Calculated properties

| formula | space group | method | remark | result | experiment |
|---|---|---|---|---|---|
| Pb3(B3O7)(NO3) | Pnma, #62 | HSEsol | - | lattice constant a 10.320 Å; lattice constant b 7.947 Å; lattice constant c 11.045 Å | a = 10.348, b = 7.891, c = 11.212 Å (293 K, diffraction, on the paper's own axes) |
| chalcopyrite CdSnP2 | - | LAK | - | lattice constant a 6.025 Å; lattice constant c 11.763 Å | a = 5.9, c = 11.513 Å (X-ray diffraction) |
| NaAsS2 | P21/c, #14 | r²SCAN-L | - | lattice constant a 5.819 Å; lattice constant b 11.511 Å; lattice constant c 5.600 Å; cell angle β 89.86 degrees | - |
| Ba4Cu3Ge20 clathrate | - | DFT-PBE | - | lattice constant a 10.804 Å | a = 10.676 Å (diffraction) |
| Eu3S4 | I-43d, #220 | HSEsol | - | lattice constant a 8.460 Å | a = 8.533 Å (Th3P4 type) |
| chalcopyrite CuAlSe2 | - | r²SCAN+rVV10 | - | lattice constant a 5.571 Å; lattice constant c 11.011 Å | a = 5.617, c = 10.92 Å (chalcopyrite, 298 K) |
| Y3Ga5O12 | Ia-3d, #230 | BEEF-vdW | - | lattice constant a 12.460 Å | a = 12.273 Å |
| Yb2CdS4 thiospinel | - | DFT-PBE | - | lattice constant a 11.205 Å | a = 11.072 Å (diffraction) |
| orthorhombic PdS2 | Pbca, #61 | rev-vdW-DF2 | - | lattice constant a 5.504 Å; lattice constant b 5.586 Å; lattice constant c 7.486 Å | a = 5.46, b = 5.541, c = 7.531 Å (diffraction, on the paper's own axes) |
| orthorhombic perovskite NaMgF3 | - | optB86b-vdW | - | lattice constant a 5.528 Å; lattice constant b 7.692 Å; lattice constant c 5.367 Å | a = 5.489, b = 7.669, c = 5.362 Å (300 K, diffraction, on the paper's own axes) |
| matlockite-type BiOBr | - | revPBE | it relaxed far from the starting structure | lattice constant a 3.975 Å; lattice constant c 11.181 Å | a = 3.916, c = 8.077 Å (PbFCl type) |
| Cr2SiO4 | Fddd | r²SCAN+D3 | D3 may have made this false | lattice constant a 5.673 Å; lattice constant b 9.500 Å; lattice constant c 11.091 Å | a = 5.701, b = 9.585, c = 11.165 Å (diffraction, on the paper's own axes) |